1. V3B4 (space group Immm): r2SCAN unit-cell edge length a 2.970 Å, b lattice parameter 3.029 Å, length of lattice vector c 13.16 Å, crystal density 5.500 g/cc, mean nearest-neighbour (NN) spacing 1.952 Å, shortest V nearest-neighbour distance 2.207 Å; vs expt.: a = 2.982, b = 3.06, c = 13.225 Å (295 K, diffraction, on the paper's own axes), density 5.35 g/cm³ (Cr3B4 type)
2. anti-La2O3-type magnesium nitride: HSE06 unit-cell edge length a 3.412 Å, length of lattice vector c 5.644 Å, crystal density 2.945 g/cc, mean nearest-neighbour (NN) spacing 2.118 Å, shortest Mg nearest-neighbour distance 2.046 Å, longest center-to-vertex distance in the Mg coordination polyhedron 2.405 Å; vs expt.: Mg3N2 (Ia-3): density 2.72 g/cm³ (X-ray density)
3. stannite Cu2CdGeSe4 (space group I-42m), +2% biaxial strain in the (001) plane: r2SCAN unit-cell edge length a 5.892 Å, length of lattice vector c 10.79 Å, crystal density 5.569 g/cc, mean nearest-neighbour (NN) spacing 2.450 Å, shortest Ge nearest-neighbour distance 2.413 Å, longest center-to-vertex distance in the Ge coordination polyhedron 2.413 Å; vs expt.: unstrained Cu2CdGeSe4 (tetragonal stannite, I-42m): a = 5.748, c = 11.053 Å (diffraction); unstrained Cu2CdGeSe4 (α, stannite type, I-42m): density 5.45 g/cm³
4. TiMoSi6C8 (space group R3m), at 10 GPa: r2SCAN unit-cell edge length a 3.065 Å, length of lattice vector c 62.14 Å, crystal density 4.025 g/cc, mean nearest-neighbour (NN) spacing 1.879 Å, shortest Ti nearest-neighbour distance 1.955 Å, longest center-to-vertex distance in the Ti coordination polyhedron 2.072 Å
5. Co7Ni5 (space group Pmm2), +1% uniaxial strain along [001]: PBEsol unit-cell edge length a 2.436 Å, b lattice parameter 7.330 Å, length of lattice vector c 7.007 Å, crystal density 9.371 g/cc, mean nearest-neighbour (NN) spacing 2.432 Å, shortest Ni nearest-neighbour distance 2.436 Å
6. La2CuN3 (space group No. 71), -1.2% biaxial strain parallel to (100): r2SCAN unit-cell edge length a 3.681 Å, b lattice parameter 3.878 Å, length of lattice vector c 12.46 Å, crystal density 7.161 g/cc, mean nearest-neighbour (NN) spacing 2.112 Å, shortest Cu nearest-neighbour distance 1.939 Å
7. BaSrZrTaO6 (space group No. 119): r2SCAN unit-cell edge length a 5.825 Å, length of lattice vector c 8.245 Å, crystal density 7.042 g/cc, mean nearest-neighbour (NN) spacing 2.202 Å
8. BaCaAl4Se4Te4 (space group C222), +1.5% uniaxial strain along [010]: r2SCAN unit-cell edge length a 6.496 Å, b lattice parameter 11.83 Å, length of lattice vector c 11.43 Å, crystal density 4.203 g/cc, mean nearest-neighbour (NN) spacing 2.601 Å, shortest Al nearest-neighbour distance 2.384 Å
9. Ta3Ru4Zn (space group No. 166): PBEsol unit-cell edge length a 4.375 Å, length of lattice vector c 21.53 Å, crystal density 14.13 g/cc, mean nearest-neighbour (NN) spacing 2.650 Å
10. Y6As2SbBi3 (space group No. 12), external pressure of 1 GPa: r2SCAN unit-cell edge length a 18.84 Å, b lattice parameter 4.304 Å, length of lattice vector c 8.664 Å, crystal density 6.965 g/cc, mean nearest-neighbour (NN) spacing 2.984 Å, shortest Sb nearest-neighbour distance 3.041 Å
11. PdCuZn4 (space group No. 12): r2SCAN unit-cell edge length a 8.664 Å, b lattice parameter 3.576 Å, length of lattice vector c 5.514 Å, crystal density 8.872 g/cc, mean nearest-neighbour (NN) spacing 2.618 Å, interaxial angle β in the conventional cell 109.0 degrees
12. cubic zinc peroxide, uniaxially strained by +3% along [111]: HSE06 unit-cell edge length a 4.918 Å, crystal density 5.442 g/cc, mean nearest-neighbour (NN) spacing 1.679 Å, shortest Zn nearest-neighbour distance 2.110 Å, longest center-to-vertex distance in the Zn coordination polyhedron 2.130 Å, mean transverse normal strain -0.859 %; vs expt.: unstrained ZnO2 (Pa-3): density 5.5 g/cm³; unstrained ZnO2 (cubic, Pa-3): a = 4.871 Å (X-ray diffraction)
13. Cs4RbCuSb2 (space group No. 166), uniaxially strained by +1% along [1-100]: HSE06 unit-cell edge length a 6.518 Å, length of lattice vector c 29.68 Å, crystal density 4.253 g/cc, mean nearest-neighbour (NN) spacing 3.367 Å, shortest Sb nearest-neighbour distance 2.521 Å, longest center-to-vertex distance in the Sb coordination polyhedron 2.521 Å
14. BaLa2Se3 (space group No. 164): PBEsol unit-cell edge length a 4.338 Å, length of lattice vector c 10.82 Å, crystal density 6.139 g/cc, mean nearest-neighbour (NN) spacing 3.055 Å
15. Ba3NbFe2S9 (space group No. 164): r2SCAN unit-cell edge length a 6.783 Å, length of lattice vector c 8.373 Å, crystal density 4.505 g/cc, mean nearest-neighbour (NN) spacing 2.597 Å, shortest Fe nearest-neighbour distance 2.354 Å, longest center-to-vertex distance in the Fe coordination polyhedron 2.430 Å
16. Ti3Fe2Pd (space group No. 123), +2% biaxial strain parallel to (001): r2SCAN unit-cell edge length a 2.949 Å, length of lattice vector c 9.596 Å, crystal density 7.197 g/cc, mean nearest-neighbour (NN) spacing 2.591 Å, shortest Pd nearest-neighbour distance 2.781 Å, longest center-to-vertex distance in the Pd coordination polyhedron 2.949 Å
17. Pb2SeTe (space group P4/mmm): HSE06 unit-cell edge length a 4.493 Å, length of lattice vector c 6.357 Å, crystal density 8.035 g/cc, mean nearest-neighbour (NN) spacing 3.177 Å
18. CCl3F3Si (space group No. 12), external pressure of 3 GPa: HSE06+D3 unit-cell edge length a 11.21 Å, b lattice parameter 8.753 Å, length of lattice vector c 5.782 Å, crystal density 2.385 g/cc, mean nearest-neighbour (NN) spacing 1.660 Å, shortest F nearest-neighbour distance 1.344 Å; vs expt.: CCl3F3Si (C2/m): a = 11.644, b = 9.383, c = 6.227 Å (single crystal, single-crystal X-ray diffraction, on the paper's own axes)
19. Ag2In2Te3Se (space group No. 7): HSE06 unit-cell edge length a 7.386 Å, b lattice parameter 7.811 Å, length of lattice vector c 11.64 Å, crystal density 5.764 g/cc, mean nearest-neighbour (NN) spacing 2.703 Å, interaxial angle β in the conventional cell 128.9 degrees
20. Ga2Al2N3P (space group No. 8), uniaxially strained by +2% along [001]: r2SCAN unit-cell edge length a 12.33 Å, b lattice parameter 3.301 Å, length of lattice vector c 5.852 Å, crystal density 4.211 g/cc, mean nearest-neighbour (NN) spacing 1.984 Å, shortest N nearest-neighbour distance 1.917 Å
21. NbW7 (space group No. 123), uniaxially strained by +3.6% along [110]: r2SCAN unit-cell edge length a 4.563 Å, length of lattice vector c 6.303 Å, crystal density 17.48 g/cc, mean nearest-neighbour (NN) spacing 2.769 Å, shortest W nearest-neighbour distance 2.766 Å, longest center-to-vertex distance in the W coordination polyhedron 2.780 Å
22. In3GaS4 (space group No. 8), +2% biaxial strain parallel to (100): r²SCAN+D3(BJ) unit-cell edge length a 16.02 Å, b lattice parameter 3.867 Å, length of lattice vector c 6.728 Å, crystal density 4.368 g/cc, mean nearest-neighbour (NN) spacing 2.464 Å, shortest In nearest-neighbour distance 2.512 Å
23. MoReS2Te2 (space group No. 44), -1.6% biaxial strain parallel to (001): r2SCAN unit-cell edge length a 6.913 Å, b lattice parameter 7.232 Å, length of lattice vector c 10.48 Å, crystal density 7.625 g/cc, mean nearest-neighbour (NN) spacing 2.488 Å, shortest Te nearest-neighbour distance 2.782 Å
24. U2NBiTe2 (space group No. 115): PBEsol unit-cell edge length a 3.984 Å, length of lattice vector c 8.982 Å, crystal density 11.12 g/cc, mean nearest-neighbour (NN) spacing 2.953 Å